TbAgTe2 [P-421m, #113] / GW (G0W0@r2SCAN) (remark: 4f levels left out) / calculated direct band gap 1.73 eV / Z_VBM 0.78 / CBM quasiparticle weight Z 0.79 / calculated Eg^SOC 1.60 eV / calculated smallest direct gap including spin–orbit coupling (SOC) 1.65 eV
Ca2Zn3Ga [Fmmm, #69] / r²SCAN / enthalpy of formation -0.38 eV atom⁻¹
NbFeNiRu [Pmmm] / r²SCAN / colour parameter L* 84 / color coordinate a* 0.00 / CIE b* 0.00 / C* value in CIELAB color space 1
ZnNi3O7 [R-3, #148] / r2SCAN+U shifted to the HSE06 gap / calculated energy difference ΔE (absorption onset minus band gap) 0.03 eV / lowest photon energy with direct absorption coefficient α_dir ≥ 10 μm⁻¹ 2.88 eV / coefficient of direct absorption for 589 nm light 0.00 per μm / photovoltaic efficiency limit of a 0.5 μm film from direct optical transitions 8.4 %
K2Ac2PaTe6 [C2/m, #12] / HSE / calculated band gap Eg 2.40 eV
RaNb2O6 [P21/c, #14] / r2SCAN shifted to the HSE06 gap / index of refraction for b-polarized light (589 nm) 2.16 / refractive index nc at 589 nm 2.16 / index of refraction for 589 nm light polarized perpendicular to the bc-plane 2.25
HfTiCSe [P-6m2, #187] / r²SCAN / colour parameter L* 70 / color coordinate a* 0.00 / CIE b* 13 / C* value in CIELAB color space 13
BaNbVO6 [P3, #143] / r²SCAN / average Bader charge of Ba 1.71 e / average Bader charge of Nb 2.79 e / average Bader charge of V 2.34 e / average Bader charge of O -1.14 e
Ca2GeSi2 [C2/m, #12] / r²SCAN / average Bader charge of Ca 1.35 e / average Bader charge of Ge -0.92 e / average Bader charge of Si -0.89 e
AgZn2 [Cm, #8] / r²SCAN / bare intraband plasma frequency ħω_p 8.45 eV / minimum unscreened ħω_p over polarizations 7.97 eV / lowest bulk plasmon energy 9.77 eV / Q_LSP (−ε′/ε″) at 633 nm 0.44 / solar absorptivity of the opaque material 21 % / VLT (10 nm film) 19 %
Mg3Ag3In2 [Pmmn] / r²SCAN / indium electric field gradient (Vzz) -3.26 ×10²¹ V/m² / η of the EFG at In 0.60 / unsigned quadrupole coupling constant (QCC) of In 60.8 MHz / highest NQR transition frequency for In 9.84 MHz
HfTi4N [C2/c, #15] / r²SCAN / enthalpy of formation -0.69 eV atom⁻¹
Ba2Au5Ge2 [P4/mmm, #123] / r²SCAN / cell volume per atom 27.4 Å³ per atom
Sb2O2BrCl [P4mm] / r2SCAN+rVV10 / energy separation ΔE to the next valence band 0.14 eV
K3Na2OsO6 [C2/m, #12] / r²SCAN / energy offset ΔE to the next same-spin valence band 1.35 eV
C4H8N4O2 [P-1, #2] / r2SCAN+rVV10 / cell volume per atom 8.5 Å³ per atom [experimental value: volume 8.91 Å³/atom (100 K, diffraction)]
C6H2Cl3NO2 [P-1, #2] / r2SCAN+rVV10 / electron DOS mass mde 13 m₀ / effective density of states in the conduction band at 300 K 1.2e+21 cm⁻³ / energy separation to the next conduction band 0.02 eV / hole effective mass 5.1 m₀ / density of states effective mass of holes 5.4 m₀ / 300 K effective density of valence-band states NV 3.1e+20 cm⁻³
Li4SmDy3S8 [R-3m, #166] / r2SCAN shifted to the HSE06 gap (remark: 4f levels left out) / lowest photon energy with direct absorption coefficient α_dir ≥ 1 μm⁻¹ 3.74 eV / calculated energy difference ΔE (absorption onset minus band gap) 0.95 eV / lowest photon energy with direct absorption coefficient α_dir ≥ 10 μm⁻¹ 3.81 eV / coefficient of direct absorption for 589 nm light 0.00 per μm / photovoltaic efficiency limit of a 0.5 μm film from direct optical transitions 0.6 %
K3NaU2Se6 [C2/m] / r2SCAN+rVV10 / DOS at the Fermi level 0.18 per eV per atom
Ba4Ti2IrO10 [Cmce, #64] / r²SCAN / cell volume per atom 14.9 Å³ per atom
RhAuZn2 [P4/mmm, #123] / r²SCAN / bare plasma frequency ωpl 4.78 eV / rms electron group velocity at EF 8.58 ×10⁵ m/s / ρλ 19.1 ×10⁻¹⁶ Ω m² / ħω_p,min 4.32 eV / plasma frequency along the direction where it is highest 5.58 eV / ρ0λ along the best axis 13.9 ×10⁻¹⁶ Ω m²
La2CuFeO6 [C2/m] / HSE / calculated band gap Eg 1.31 eV
Na3YPu2Te6 [C2/m, #12] / r2SCAN+rVV10 / mean Bader atomic volume of sodium 10.2 Å^3 / mean Bader atomic volume of yttrium 16.5 Å^3 / mean Bader atomic volume of plutonium 23.2 Å^3 / mean Bader atomic volume of tellurium 48.5 Å^3
La3RuAl [P-1] / r²SCAN / unsigned quadrupole coupling constant (QCC) of Al 3.83 MHz / highest NQR transition frequency for Al 1.07 MHz
GdInI [P-3m1, #164] / r2SCAN+rVV10 / magnetic moment 0.00 Bohr magnetons per atom
CaHfWO6 [P-31c, #163] / r²SCAN / calcium electric field gradient (Vzz) 0.07 ×10²¹ V/m² / η of the EFG at Ca 0.00 / unsigned quadrupole coupling constant (QCC) of Ca 0.069 MHz / highest NQR transition frequency for Ca 0.015 MHz / hafnium electric field gradient (Vzz) 12.5 ×10²¹ V/m² / η of the EFG at Hf 0.00
MnFeGa2 [P4/mmm] / r²SCAN / shear modulus 64.5 GPa / Young's modulus 165 GPa / Poisson's ratio ν 0.27 / volumetric mass density 7.74 g/cm³ / bulk modulus 122 GPa / elastic anisotropy index Aᵁ 1.2
Pd8Bi4S [Pmm2, #25] / r²SCAN / enthalpy of formation -0.20 eV atom⁻¹
Co6Ni5Rh [Cmmm, #65] / r²SCAN / elastic constant C44 151 GPa / elastic constant C55 126 GPa / elastic constant C66 186 GPa
La2RuIr3Sb4 [P-4m2] / r²SCAN / unsigned quadrupole coupling constant (QCC) of Ru 84.5 MHz / highest NQR transition frequency for Ru 25.3 MHz
TiBi2 [Fddd] / r²SCAN / bare plasma frequency ωpl 2.19 eV / rms electron group velocity at EF 3.33 ×10⁵ m/s / ρλ 36.8 ×10⁻¹⁶ Ω m² / ħω_p,min 2.11 eV / plasma frequency along the direction where it is highest 2.27 eV / ρ0λ along the best axis 34.6 ×10⁻¹⁶ Ω m²
CsTiSe2 [C2/c] / r2SCAN+rVV10 / distance between the nearest titanium and selenium atoms 2.45 Å / distance between the nearest cesium and selenium atoms 3.73 Å